Computed values

- TiSi2C3 (P3m1), -0.75% biaxial strain in the (0001) plane: PBEsol lattice constant a 3.120 Å, lattice constant c 7.888 Å, density 3.498 g/cm³, mean distance to the nearest neighbour 1.907 Å, shortest distance from Ti to its first shell of neighbours 1.977 Å, longest distance from Ti to its first shell of neighbours 2.071 Å
- 2H-SnS2 (P-3m1), -0.75% biaxial strain in the (0001) plane: PBE+D3(BJ) lattice constant a 3.640 Å, mean distance to the nearest neighbour 2.575 Å, shortest distance from Sn to its first shell of neighbours 2.575 Å, longest distance from Sn to its first shell of neighbours 2.575 Å [expt.: unstrained SnS2 (CdI2 (brucite) type, one-layer hexagonal, P-3m1): a = 3.638, c = 5.88 Å (single crystal, 300 K, single-crystal X-ray diffraction)]
- CsCl-type MgY: PBEsol lattice constant a 3.759 Å, density 3.539 g/cm³, mean distance to the nearest neighbour 3.255 Å [expt.: a = 3.76 Å (CsCl type)]
- Na2Te (sodium telluride) (Fm-3m, #225), at 6 gigapascals: PBEsol lattice constant a 6.797 Å, density 3.672 g/cm³, mean distance to the nearest neighbour 2.943 Å, shortest distance from Te to its first shell of neighbours 2.943 Å, longest distance from Te to its first shell of neighbours 2.943 Å, change in volume -17.76 % [expt.: Na2Te (Fm-3m) at ambient pressure: density 2.9 g/cm³; Na2Te (antifluorite, Fm-3m) at ambient pressure: a = 7.329 Å]
- AlB2-type VB2 (P6/mmm), at 5 GPa: PBEsol lattice constant a 2.967 Å, lattice constant c 2.967 Å, density 5.328 g/cm³, mean distance to the nearest neighbour 1.897 Å, shortest distance from V to its first shell of neighbours 2.266 Å, longest distance from V to its first shell of neighbours 2.266 Å [expt.: VB2 (AlB2 type, P6/mmm) at ambient pressure: a = 3.001, c = 3.061 Å; VB2 (hexagonal, P6/mmm) at ambient pressure: density 5.1 g/cm³ (theoretical density)]
- CdCl2 (R-3m), +2.4% biaxial strain in the (0001) plane: PBE+D3(BJ) lattice constant a 3.940 Å, lattice constant c 17.02 Å, density 3.990 g/cm³, mean distance to the nearest neighbour 2.666 Å, shortest distance from Cd to its first shell of neighbours 2.666 Å, longest distance from Cd to its first shell of neighbours 2.666 Å [expt.: unstrained CdCl2 (CdCl2 type, R-3m): a = 3.85, c = 17.46 Å; unstrained CdCl2 (R-3m): density 4.05 g/cm³ (298 K)]
- BGaP2 (R3m, #160), ε_biax = +2% in the (0001) plane: PBE+D3(BJ) lattice constant a 3.577 Å, lattice constant c 17.49 Å, density 3.663 g/cm³, mean distance to the nearest neighbour 2.081 Å, shortest distance from B to its first shell of neighbours 1.953 Å, longest distance from B to its first shell of neighbours 2.149 Å
- hcp Re (P63/mmc), at 10 GPa: PBEsol lattice constant a 2.729 Å, lattice constant c 4.406 Å, density 21.76 g/cm³, mean distance to the nearest neighbour 2.708 Å, shortest distance from Re to its first shell of neighbours 2.708 Å, longest distance from Re to its first shell of neighbours 2.729 Å [expt.: Re (P63/mmc) at ambient pressure: density 21.02 g/cm³ (at STP); Re (hcp, P63/mmc) at ambient pressure: a = 2.761, c = 4.458 Å (X-ray diffraction)]
- body-centered cubic Rb: PBEsol lattice constant a 5.567 Å, density 1.645 g/cm³, mean distance to the nearest neighbour 4.821 Å, mean distance from Rb to its 8 nearest neighbours 4.821 Å [expt.: a = 5.59 Å (bcc), density 1.53 g/cm³ (cubic)]
- rock-salt BaSe, at 4 gigapascals: PBEsol lattice constant a 6.387 Å, density 5.515 g/cm³, mean distance to the nearest neighbour 3.193 Å, shortest distance from Se to its first shell of neighbours 3.193 Å, longest distance from Se to its first shell of neighbours 3.193 Å, change in volume -7.934 % [expt.: BaSe (B1, Fm-3m) at ambient pressure: density 5.02 g/cm³; BaSe (Fm-3m) at ambient pressure: a = 6.59 Å (powder, X-ray diffraction)]
- Ti2AlN (titanium aluminum nitride) (P63/mmc, #194), ε_biax = -1% in the (0001) plane: PBEsol lattice constant a 2.935 Å, lattice constant c 13.61 Å, density 4.471 g/cm³, mean distance to the nearest neighbour 2.243 Å, shortest distance from N to its first shell of neighbours 2.054 Å, longest distance from N to its first shell of neighbours 2.054 Å [expt.: unstrained Ti2AlN (H phase, P63/mmc): a = 2.989, c = 13.614 Å (298 K); unstrained Ti2AlN (hexagonal H phase, P63/mmc): density 4.31 g/cm³ (298 K, calculated from lattice parameters)]
- tetragonal C2La, +1% strain applied along the [110] axis: PBEsol lattice constant a 3.906 Å, lattice constant c 6.526 Å, density 5.436 g/cm³, mean distance to the nearest neighbour 1.735 Å, shortest distance from La to its first shell of neighbours 2.616 Å, longest distance from La to its first shell of neighbours 2.854 Å [expt.: unstrained C2La (CaC2 type, I4/mmm): a = 3.93, c = 6.57 Å, density 5290 kg/m³]
- wurtzite CdS (P63mc), at 6 GPa: PBEsol lattice constant a 4.017 Å, lattice constant c 6.551 Å, density 5.241 g/cm³, mean distance to the nearest neighbour 2.458 Å, shortest distance from Cd to its first shell of neighbours 2.458 Å, longest distance from Cd to its first shell of neighbours 2.461 Å [expt.: CdS (hexagonal, P63mc) at ambient pressure: a = 4.136, c = 6.714 Å (300 K), density 4.8 g/cm³]
- half-Heusler BiNiSc: PBEsol lattice constant a 6.167 Å, density 8.855 g/cm³, mean distance to the nearest neighbour 2.670 Å, mean distance from Sc to its 4 nearest neighbours 2.670 Å [expt.: a = 6.182 Å (powder XRD)]
- ordered Cd0.5Zn0.5O (P3m1, #156): PBEsol lattice constant a 3.380 Å, lattice constant c 5.636 Å, density 6.247 g/cm³, mean distance to the nearest neighbour 2.018 Å
- cubic FeSbV: PBEsol lattice constant a 5.722 Å, density 8.102 g/cm³, mean distance to the nearest neighbour 2.478 Å, mean distance from V to its 4 nearest neighbours 2.478 Å [expt.: a = 5.83 Å (half-Heusler)]
- fcc Sr: PBEsol lattice constant a 5.918 Å, density 2.807 g/cm³, mean distance to the nearest neighbour 4.185 Å, mean distance from Sr to its 12 nearest neighbours 4.185 Å [expt.: a = 6.085 Å (α, cF4), density 2600 kg/m³ (α, fcc, 293 K)]
- ordered Ga0.5Al0.5N (R3m, #160), -1% strain applied along the [1-100] axis: PBEsol lattice constant a 3.120 Å, lattice constant c 15.40 Å, density 4.754 g/cm³, mean distance to the nearest neighbour 1.902 Å, shortest distance from N to its first shell of neighbours 1.888 Å, longest distance from N to its first shell of neighbours 1.957 Å
- rock-salt CsH (Fm-3m): PBEsol lattice constant a 6.247 Å, density 3.649 g/cm³, mean distance to the nearest neighbour 3.123 Å [expt.: a = 6.38 Å (NaCl type (B1)), density 3.41 g/cm³ (rock salt, X-ray density)]
- β-Sn: PBEsol lattice constant a 5.818 Å, lattice constant c 3.176 Å, density 7.335 g/cm³, mean distance to the nearest neighbour 3.015 Å, shortest distance from Sn to its first shell of neighbours 3.015 Å, longest distance from Sn to its first shell of neighbours 3.176 Å [expt.: a = 5.832, c = 3.182 Å (tetragonal, powder, 298 K, X-ray diffraction), density 7.3 g/cm³ (A5, 298 K)]
- moissanite-6H (CSi): PBEsol lattice constant a 3.081 Å, lattice constant c 15.12 Å, density 3.216 g/cm³, mean distance to the nearest neighbour 1.886 Å, shortest distance from Si to its first shell of neighbours 1.885 Å, longest distance from Si to its first shell of neighbours 1.895 Å [expt.: a = 3.081, c = 15.117 Å (6H), density 3.2 g/cm³ (α (6H))]
- ZrRuNiSi2 (zirconium ruthenium nickel silicide) (I-4m2, #119): r²SCAN lattice constant a 3.817 Å, lattice constant c 9.926 Å, density 7.052 g/cm³, mean distance to the nearest neighbour 2.442 Å
- half-Heusler MgNiSb: PBEsol lattice constant a 6.012 Å, density 6.260 g/cm³, mean distance to the nearest neighbour 2.603 Å, mean distance from Ni to its 8 nearest neighbours 2.603 Å [expt.: a = 6.045 Å (C1_b)]
- InAlP2 (P3m1): PBEsol lattice constant a 4.000 Å, lattice constant c 6.585 Å, density 3.709 g/cm³, mean distance to the nearest neighbour 2.412 Å